Calculations on SnSi3 in Imm2 with GFN1-xTB (tight binding) (remark: without LO-TO splitting) yield a top optical phonon of 459 cm⁻¹.
With HSE06+D3, we obtain for trigonal Bi2 Cl1 H2 I3 in P3m1 (remark: without LO-TO splitting) a top optical phonon of 785 cm⁻¹.
With HSE06, we obtain for hexagonal Al3 Cu2 Y1 in P6/mmm (applied [0001]–[11-20] shear of +4.5%) (remark: without LO-TO splitting) a top optical phonon of 459 cm⁻¹.
With PBEsol, we obtain for tetragonal Co2 Ge1 Ni2 Si1 in P4mm (remark: without LO-TO splitting) a top optical phonon of 442 cm⁻¹.
With rev-vdW-DF2, we obtain for 1T-TaSe2 in P-3m1 (+1% uniaxial strain along [1-100]) (remark: without LO-TO splitting) a top optical phonon of 258 cm⁻¹.
Calculations on tetragonal Cu2 Pb1 Se4 Zn1 in I-4 with PET-OMat-S (machine-learned potential) (remark: without LO-TO splitting) yield a top optical phonon of 194 cm⁻¹.
With HSE06, we obtain for rock-salt ZnTe (remark: without LO-TO splitting) a top optical phonon of 38 cm⁻¹. In experiments on ZnTe (zinc blende, F-43m), the highest zone-centre phonon is 177 cm⁻¹ (single crystal, 300 K, off-resonance Raman).
With HSE06, we obtain for hexagonal Ir1 Sc1 Ti1 in P-62m (remark: without LO-TO splitting) a top optical phonon of 336 cm⁻¹.
Calculations on Ag2In3 in P-3m1 with rev-vdW-DF2 (remark: without LO-TO splitting) yield a top optical phonon of 129 cm⁻¹.
Calculations on Ga2BSb3 in P3m1 with PBEsol (remark: without LO-TO splitting) yield a top optical phonon of 543 cm⁻¹.
Calculations on SrLa2Ag in P4mm with SG4 (remark: without LO-TO splitting) yield a top optical phonon of 110 cm⁻¹.
Calculations on Cd4BeS4Se in R3m with PET-OMat-S (machine-learned potential) (remark: without LO-TO splitting) yield a top optical phonon of 598 cm⁻¹.
Calculations on tetragonal Pb1 Se1 Sn4 Te4 in I4mm with PBEsol (remark: without LO-TO splitting) yield a top optical phonon of 129 cm⁻¹.
Calculations on hexagonal As1 La1 Rh1 in P63/mmc with r2SCAN (remark: without LO-TO splitting) yield a top optical phonon of 227 cm⁻¹.
Calculations on Ac2O3 in P-3m1 (at 8 GPa) with r2SCAN (remark: without LO-TO splitting) yield a top optical phonon of 441 cm⁻¹.
With PET-MAD-S 1.6 (machine-learned potential), we obtain for rhombohedral As2 Na4 Zn1 in R-3m (remark: without LO-TO splitting) a top optical phonon of 339 cm⁻¹.
Calculations on monoclinic Ag1 Br1 I2 Sr1 in C2 (in the BaAgI2Br lattice) with r2SCAN+D3(BJ) (remark: without LO-TO splitting) yield a top optical phonon of 131 cm⁻¹.
With HSE06, we obtain for tetragonal Ca1 Ir1 N1 in P42/mmc (remark: doubtful: it relaxed to a cell whose proportions differ from the given one's by over 8%; without LO-TO splitting) a top optical phonon of 915 cm⁻¹.
Calculations on rhombohedral Al5 P4 Sb1 in R3m ((0001) in-plane biaxial strain of -0.5%) with r2SCAN (remark: without LO-TO splitting) yield a top optical phonon of 466 cm⁻¹.
Calculations on trigonal Al4 N3 P1 in P3m1 with MACE-MPA-0 (machine-learned potential) (remark: without LO-TO splitting) yield a top optical phonon of 747 cm⁻¹.
With B3LYP+SOC, we obtain for BaAl2O4 in P6322 (-0.75% uniaxial strain along [1-100]) (remark: without LO-TO splitting) a top optical phonon of 955 cm⁻¹.
Calculations on RbAg3Te2 in P-3m1 with optPBE-vdW (remark: doubtful: it relaxed to a cell whose proportions differ from the given one's by over 8%; without LO-TO splitting) yield a top optical phonon of 211 cm⁻¹.
Calculations on hexagonal Sb2Te in P-3m1 with r2SCAN+D3(BJ) (remark: without LO-TO splitting) yield a top optical phonon of 176 cm⁻¹. Measurements on Sb2Te (P-3m1) find a highest zone-centre phonon of 162 cm⁻¹ (film, Raman at room temperature).
With r2SCAN, we obtain for Mo3WN2 in Pmm2 (+2% uniaxial strain along [001]) (remark: without LO-TO splitting) a top optical phonon of 561 cm⁻¹.